{"formula": "indium scandium aluminum nitride (In2ScAlN4)", "sg": "Cm, no. 8", "case": "(010) facet, film 3.4 angstroms in thickness", "xc": "r2SCAN", "electron affinity [eV]": 3.2}
{"formula": "intermetallic Fe2Ni3", "sg": "C2/m, no. 12", "xc": "PET-OMat-S (machine-learned potential)", "volume [Å³/atom]": 11}
{"formula": "(110) CaF2-type CoSi2 surface", "case": "film 5.6 angstroms in thickness", "xc": "PBEsol", "surface energy [J/m2]": 2.0}
{"formula": "indium gallium selenide (In3GaSe4)", "case": "2D sheet", "xc": "HSE06", "remark": "doubtful", "electron affinity [eV]": 4.2}
{"formula": "zirconium titanium niobium nitride (ZrTi2NbN4)", "sg": "R3m, no. 160", "xc": "PBEsol", "bulk modulus [GPa]": 297}
{"formula": "LaH2F", "sg": "P6/mmm, no. 191", "xc": "r2SCAN", "calculated band gap [eV]": 2.8}
{"formula": "Al8Te4SeS3", "case": "2D sheet", "xc": "LDA", "remark": "doubtful", "electron affinity [eV]": 4.1}
{"formula": "strontium cobalt arsenide (SrCo2As2)", "sg": "I4/mmm, no. 139", "case": "(101) facet, film 3.8 angstroms in thickness", "xc": "RPBE", "ionization energy [eV]": 4.3}
{"formula": "(100) orthorhombic ZnGeN2 surface", "sg": "Pna2_1, no. 33", "case": "film 8.3 angstroms in thickness", "xc": "HSE06@PBE", "calculated smallest direct gap [eV]": 2.271, "experimental value": "bulk ZnGeN2 (Pna21): band gap = 3.2 eV"}
{"formula": "In4GaSb5", "sg": "Imm2", "case": "(100) surface, 6.8 Å film", "xc": "r2SCAN", "calculated band gap [eV]": 0.3, "experimental value": "bulk Ga0.2In0.8Sb (alloy, F-43m): band gap = 0.23 eV (polycrystal, 300 K, electrical and optical)"}
{"formula": "magnesium zinc oxide (MgZn3O4)", "sg": "Amm2, no. 38", "case": "(010) facet, film 11.7 angstroms in thickness", "xc": "AM05", "surface energy [J/m2]": 3.0}
{"formula": "tungsten molybdenum nitride (WMo3N4)", "sg": "P-3m1, no. 164", "case": "neutral Mo vacancy (V_Mo) (site 2 of 2), simulation box of 32 atoms", "xc": "PBE", "density of states within about 0.4 eV of the Fermi level [states/eV per atom]": 0.394}
{"formula": "3R-WS2", "sg": "R3m, no. 160", "case": "2D sheet, 1 ML", "xc": "LDA+SOC", "ionization energy [eV]": 5.7, "experimental value": "WS2 (R3m): ionisation energy = 5.74 eV (film, 1 layer)"}
{"formula": "ZrTiGeSi3", "sg": "C2, no. 5", "xc": "PBEsol", "volume [Å³/atom]": 15}
{"formula": "TiCoNiSi6", "sg": "P3m1", "case": "neutral Si vacancy (next to 3 Co, 1 Ni and 6 Si), 36-atom cell, from the pure elements", "xc": "r2SCAN", "remark": "doubtful: it includes the strain energy of another functional's geometry", "defect formation energy [eV]": 2.2}
{"formula": "Zn2AsBr", "sg": "R3m, no. 160", "case": "2D sheet, 3 layers thick", "xc": "PET-OMAD-S+D3(BJ) (machine-learned potential)", "cleavage energy [J/m2]": 0.4}